Computed values

1. Y5Ir2In4 (Pbam): r2SCAN meta-GGA maximum ρλ over the transport axes 37.4 ×10⁻¹⁶ Ω m²
2. PbTiS2 (R-3m): r2SCAN meta-GGA calculated band gap with SOC 0.00 eV
3. BaAl2Te4 (P4/nbm): r²SCAN+rVV10 dNN(Al–Te) 2.63 Å, dNN(Ba–Te) 3.60 Å
4. CaLa2Co9 (R-3m): r2SCAN meta-GGA Vzz(Ca) 3.72 ×10²¹ V/m², (Vxx − Vyy)/Vzz at the Ca site 0.00, magnitude of the Ca quadrupole coupling constant 3.67 MHz, highest nuclear quadrupole resonance frequency of calcium 0.787 MHz, Vzz(La) -7.57 ×10²¹ V/m², (Vxx − Vyy)/Vzz at the La site 0.00
5. C6H8FeN10O2S2 (C2/c): r²SCAN+rVV10 average volume per atom 12 Å³/atom [lab value: volume = 12.50 Å³/atom (173 K, diffraction)]
6. Sr2In2Al (C2/m): r2SCAN meta-GGA calculated energy gap 0.0 eV
7. Co2PtSe6 (C2/m): r²SCAN+rVV10 density of states at the Fermi energy including spin-orbit interaction 0.51 per eV per atom
8. SrSb2F12 (P-1): r²SCAN+rVV10 hole effective mass at 4° from the normal to the bc plane 8.7 m_0, hole effective mass at 5° from the b axis 32 m_0